MgO$_{2}$Zn (P$\bar{6}$m2) was studied in PET-MAD-S 1.6 (machine-learned potential), where its mean lattice thermal conductivity at 300 K equals 30.27 W/(m K), its lattice thermal conductivity across the c axis at 300 K equals 23.76 W/(m K), its lattice thermal conductivity along the c axis at 300 K equals 43.30 W/(m K) and its mean lattice thermal conductivity at 300 K with a single isotope of each element equals 31.64 W/(m K). Within GGA-PBE, AgIr$_{3}$ (P4/mmm) is found to have a density of states within about 0.2 eV of the Fermi level of 0.749 states/eV per atom and a mean Fermi velocity of 5.159 10⁵ m/s. Rb$_{3}$W (Fm$\bar{3}$m) was studied in GGA-PBEsol, where its shear modulus (Hill average) equals 3.69 GPa, its Young's modulus (Hill average) equals 9.80 GPa, its highest zone-centre vibration of the computed cell equals 75.99 cm⁻¹ and its Poisson's ratio (Hill average) equals 0.327. HfTi$_{3}$ (Pm$\bar{3}$m) was studied in GGA-PBEsol, where its volume equals 17.8 Å³ per atom. Experimentally, Sn (Fd-3m) has a C11 of 69 GPa (cubic, single crystal), a C12 of 29 GPa (diamond) and a C44 of 32 GPa (inelastic neutron scattering data). Experimentally, Sn (I41/amd) has a shear modulus of 18.4 GPa (cast). Experimentally, Sn (tetragonal, I41/amd) has a Young's modulus of 49.9 GPa and a Poisson's ratio of 0.33 (298 K). alpha-Sn was studied in PET-OMAD-S (machine-learned potential), where its shear modulus (Hill average) equals 18.46 GPa, its Young's modulus (Hill average) equals 48.27 GPa, its elastic constant C11 equals 57.79 GPa, its elastic constant C12 equals 33.84 GPa, its elastic constant C44 equals 24.67 GPa and its Poisson's ratio (Hill average) equals 0.308. AlGaP$_{2}$ (R3m) was studied in TPSS, where its hole mass (harmonic mean over directions) equals 0.272 m_e. Experimentally, unstrained LiS2Sc (R-3m) has a = 3.687 Å (powder diffraction). LiS$_{2}$Sc (R$\bar{3}$m) (+0.75% strain applied along the [1$\bar{1}$00] axis) was studied in GGA-PBEsol, where its lattice constant a equals 3.666 Å, its lattice constant c equals 17.95 Å, its density equals 2.780 g/cm³, its mean distance to the nearest neighbour equals 2.571 Å, its shortest distance from S to its first shell of neighbours equals 2.558 Å and its longest distance from S to its first shell of neighbours equals 2.625 Å. B$_{6}$O (R$\bar{3}$m) was studied in GGA-PBEsol, where its mean electron effective mass equals 0.33 electron masses. rock-salt CTi (Fm$\bar{3}$m) (+0.8% biaxial strain parallel to (110)) was studied in r²SCAN (remark: without LO-TO splitting), where its highest zone-center phonon frequency equals 509 cm⁻¹. Ti2MoRu (P4/mmm) was studied in GGA-PBEsol, where its resistivity times mean free path, ρλ (mean over directions) equals 6.782 10⁻¹⁶ Ω m², its resistivity times mean free path, ρλ (in the basal plane) equals 6.238 10⁻¹⁶ Ω m², its resistivity times mean free path, ρλ (along c) equals 8.214 10⁻¹⁶ Ω m², its Poisson's ratio (Hill average) equals 0.326, its longitudinal speed of sound in a polycrystal equals 6.205 km/s and its transverse speed of sound in a polycrystal equals 3.153 km/s. AgW$_{2}$ (I4/mmm) was studied in GGA-PBEsol, where its volume equals 15.9 Å³ per atom. CNNbTi (P4/mmm) was studied in AM05, where its density of states within about 0.2 eV of the Fermi level equals 0.376 states/eV per atom and its mean Fermi velocity equals 7.253 10⁵ m/s. Within PET-OMAD-S (machine-learned potential), C$_{2}$SiTi (P$\bar{4}$m2) is found to have a bulk modulus of 184 GPa. Within optB88-vdW, AgPt (P4/mmm) is found to have a volume of 16.8 Å³ per atom. AgAl (P6$_{3}$/mmc) was studied in PET-OMat-S (machine-learned potential), where its shear modulus (Hill average) equals 27.36 GPa, its Young's modulus (Hill average) equals 74.22 GPa, its elastic constant C11 equals 112.5 GPa, its elastic constant C12 equals 77.11 GPa, its elastic constant C13 equals 56.75 GPa and its elastic constant C33 equals 175.2 GPa. Experiment gives Rb2S (Fm-3m) at ambient pressure a volume of 37.31 Å³/atom (diffraction). Within PET-MAD-S 1.6+D3(BJ) (machine-learned potential), antifluorite Rb$_{2}$S (under 2 GPa) is found to have a volume of 34.8 Å³ per atom. HfTaNbN3 (I4mm) was studied in GGA-PBEsol, where its formation energy equals -1.38 eV per atom. Within GGA-PBEsol, CaLi$_{2}$O$_{4}$Pb (I$\bar{4}$2m) (using the Li$_{2}$CaGeO$_{4}$ cell parameters) is found to have a calculated band gap of 1.66 eV. Within WC, NTaV (P4/nmm) is found to have a volume of 11.4 Å³ per atom. Experiment gives unstrained CaO (Fm-3m) a density of 3.32 g/cm³ (theoretical density). CaO (+3% strain applied along the [001] axis) was studied in GGA-PBEsol, where its density equals 3.374 g/cm³, its mean distance to the nearest neighbour equals 2.370 Å, its shortest distance from Ca to its first shell of neighbours equals 2.370 Å, its longest distance from Ca to its first shell of neighbours equals 2.456 Å and its mean transverse strain equals -0.578 %. AgNb$_{3}$ (Cmmm) was studied in WC, where its volume equals 17.4 Å³ per atom. Within GGA-PBEsol, SnSiGe2 (P-4m2) is found to have a shear modulus (Hill average) of 40.12 GPa, a Young's modulus (Hill average) of 99.55 GPa, an elastic constant C11 of 122.1 GPa, an elastic constant C12 of 25.96 GPa, an elastic constant C13 of 43.87 GPa and an elastic constant C33 of 104.1 GPa. CCaP$_{2}$ (R$\bar{3}$m) was studied in GGA-PBEsol (remark: doubtful), where its mean electron effective mass equals 0.23 electron masses. L12 GeNi$_{3}$ (under 4 GPa) was studied in r²SCAN (remark: doubtful), where its resistivity at 300 K equals 36.0 μΩ cm.